{"compound": "LaPd3Si", "space_group": "Imma", "method": "r2SCAN meta-GGA", "shear elastic modulus [GPa]": 29, "Young's modulus E [GPa]": 79}
{"compound": "RhBi2", "space_group": "P31m", "method": "r2SCAN meta-GGA", "shear elastic modulus [GPa]": 20, "Young's modulus E [GPa]": 51}
{"compound": "GaAsO3", "space_group": "C2/c", "method": "r²SCAN+rVV10", "shear elastic modulus [GPa]": 41, "Young's modulus E [GPa]": 101}
{"compound": "CsLaIr4Ge2Si2", "space_group": "P4/mmm", "method": "GGA-PBEsol", "shear elastic modulus [GPa]": 50, "Young's modulus E [GPa]": 121}
{"compound": "Ba2FeO4", "space_group": "I4/mmm", "method": "r2SCAN meta-GGA", "shear elastic modulus [GPa]": 47, "Young's modulus E [GPa]": 123}
{"compound": "Sb2TeSe2", "space_group": "Pnma", "method": "r²SCAN+rVV10", "shear elastic modulus [GPa]": 14, "Young's modulus E [GPa]": 36}
{"compound": "NiAs-type molybdenum mononitride", "space_group": "P6_3/mmc", "observed": "MoN (P63mc): shear modulus = 190 GPa (ultrasonic sound velocities)", "method": "r2SCAN meta-GGA", "shear elastic modulus [GPa]": 238, "Young's modulus E [GPa]": 588}
{"compound": "Nb4N5", "space_group": "I4/m", "method": "r2SCAN meta-GGA", "shear elastic modulus [GPa]": 172, "Young's modulus E [GPa]": 431}
{"compound": "MgIn4Te4", "space_group": "C2/m", "method": "r²SCAN+rVV10", "shear elastic modulus [GPa]": 14, "Young's modulus E [GPa]": 35}
{"compound": "Lu2MgZrN4", "space_group": "I4/mmm", "method": "r2SCAN meta-GGA", "shear elastic modulus [GPa]": 147, "Young's modulus E [GPa]": 350}
{"compound": "Ba5Hf4TaN10", "space_group": "P4/n", "method": "r2SCAN meta-GGA", "shear elastic modulus [GPa]": 44, "Young's modulus E [GPa]": 116}
{"compound": "Cs2Sc6S9", "space_group": "P-31m", "method": "r²SCAN+rVV10", "shear elastic modulus [GPa]": 31, "Young's modulus E [GPa]": 78}
{"compound": "MgMo3B8", "space_group": "C2/m", "method": "r2SCAN meta-GGA", "shear elastic modulus [GPa]": 193, "Young's modulus E [GPa]": 465}
{"compound": "CsSc4B4O2N", "space_group": "R3m", "method": "r2SCAN meta-GGA", "shear elastic modulus [GPa]": 103, "Young's modulus E [GPa]": 252}
{"compound": "K2GdBr5", "space_group": "Pnma", "method": "r2SCAN meta-GGA", "shear elastic modulus [GPa]": 11, "Young's modulus E [GPa]": 27}
{"compound": "beryllium silicate", "space_group": "I-42d", "observed": "Be2SiO4 (R-3): shear modulus = 98.9 GPa (isotropic average of measured elastic constants)", "method": "r2SCAN meta-GGA", "shear elastic modulus [GPa]": 128, "Young's modulus E [GPa]": 317}
{"compound": "YSb3Te6", "space_group": "P21/m", "method": "r²SCAN+rVV10", "shear elastic modulus [GPa]": 12, "Young's modulus E [GPa]": 32}
{"compound": "Hf3Sn2C2", "space_group": "P-3m1", "method": "GGA-PBEsol", "shear elastic modulus [GPa]": 87, "Young's modulus E [GPa]": 216}
{"compound": "CoSn3", "space_group": "Cmmm", "observed": "CoSn3 (phase not stated): Young's modulus = 98 GPa", "method": "r2SCAN meta-GGA", "shear elastic modulus [GPa]": 17, "Young's modulus E [GPa]": 47}
{"compound": "Cu4Mo5O17", "space_group": "P-1", "method": "r2SCAN meta-GGA", "shear elastic modulus [GPa]": 33, "Young's modulus E [GPa]": 88}
{"compound": "KGaH3", "space_group": "P21/c", "method": "r2SCAN meta-GGA", "shear elastic modulus [GPa]": 7, "Young's modulus E [GPa]": 18}
{"compound": "YAl2Si2", "space_group": "P-3m1", "method": "r2SCAN meta-GGA", "shear elastic modulus [GPa]": 47, "Young's modulus E [GPa]": 118}
{"compound": "Pd3B", "space_group": "C2/m", "method": "r2SCAN meta-GGA", "shear elastic modulus [GPa]": 29, "Young's modulus E [GPa]": 81}
{"compound": "CaCu5", "space_group": "P6/mmm", "method": "r2SCAN meta-GGA", "shear elastic modulus [GPa]": 45, "Young's modulus E [GPa]": 117}
{"compound": "CsSc4FeIrTe2", "space_group": "P4/mmm", "method": "GGA-PBEsol", "shear elastic modulus [GPa]": 28, "Young's modulus E [GPa]": 69}
{"compound": "Tb5Mg24", "space_group": "I-43m", "method": "r2SCAN meta-GGA", "shear elastic modulus [GPa]": 23, "Young's modulus E [GPa]": 58}
{"compound": "CdZn4Be3Se8", "space_group": "Cmm2", "method": "r2SCAN meta-GGA", "shear elastic modulus [GPa]": 34, "Young's modulus E [GPa]": 87}
{"compound": "Cs2TeBrClF4", "space_group": "P-1", "method": "r2SCAN meta-GGA", "shear elastic modulus [GPa]": 5, "Young's modulus E [GPa]": 12}
{"compound": "Tb2NBr3", "space_group": "C2/m", "method": "r²SCAN+rVV10", "shear elastic modulus [GPa]": 18, "Young's modulus E [GPa]": 44}
{"compound": "Ga4SbAs3", "space_group": "P-43m", "method": "r²SCAN+rVV10", "shear elastic modulus [GPa]": 43, "Young's modulus E [GPa]": 107}
{"compound": "NaAlGe2P4", "space_group": "Pc", "method": "r2SCAN meta-GGA", "shear elastic modulus [GPa]": 27, "Young's modulus E [GPa]": 72}
{"compound": "Ni5O8", "space_group": "R-3m", "method": "r²SCAN+U+rVV10", "shear elastic modulus [GPa]": 77, "Young's modulus E [GPa]": 193}